Measurements on unstrained InP (F-43m) find a band gap of 1.42 eV. With PBEsol, we obtain for zinc-blende InP (F-43m) (-2% uniaxial strain along [111]) a computed smallest direct gap of 0.497 eV.
Calculations on B1 LaS with PBE yield a near-Fermi-level density of states (DOS, window half-width ≈ 0.2 eV) of 0.562 states/eV per atom, an avg. Fermi velocity vF of 7.008 10⁵ m/s, a free-carrier plasma energy averaged over all directions of 5.848 eV and a bulk resistivity × MFP, directional mean of 10.92 10⁻¹⁶ Ω m².
With r²SCAN, we obtain for B2NP (P-4m2) a cell volume per atom of 8.6 Å³ per atom.
Calculations on beta′-CdAg (+1.2% [111] uniaxial strain) with PET-OMAD-S (machine-learned potential) yield an E_strain of 1.022 meV per atom and a longitudinal stress in uniaxial tension (+) or compression (−) of 1.470 GPa.
Calculations on ordered Sc0.5Ga0.5N (R-3m) (+1% (0001) biaxial strain) with PBEsol yield a bulk elastic modulus of 205 GPa.
Measurements on SnO2 (rutile, P42/mnm) find a formation enthalpy of -580 kJ/mol. With MACE-MPA-0 (machine-learned potential), we obtain for SnO2 (Cc) an E_f of -1.48 eV per atom.
When BN (F-43m) is measured, the volume is 5.91 Å³/atom (diffraction). Calculations on BN (P63/mmc) with GFN1-xTB (tight binding) yield a cell volume per atom of 5.6 Å³ per atom.
With LDA, we obtain for MoHfSi (P3m1) a cell volume per atom of 16.9 Å³ per atom.
With PBE, we obtain for GaAuPdSb (P3m1) (in the PdAuSnSb lattice) a computed VBM–CBM gap of 0.00 eV.
As measured, unstrained BP (adamantine, F-43m) has a band gap of 2.0 eV (300 K). With HSEsol, we obtain for c-BP ([110]–[001] shear strain: +3.38%) a computed VBM–CBM gap of 1.67 eV.
Experimentally, TaB2 (P6/mmm) has a formation enthalpy of -209.2 kJ/mol (hexagonal, 298 K). Calculations on AlB2-type TaB2 (P6/mmm) with PBE yield an E_f of -0.65 eV per atom.
With PET-OMAD-S (machine-learned potential), we obtain for ordered Sc0.5In0.25Al0.25N (R-3m) a bulk elastic modulus of 204 GPa.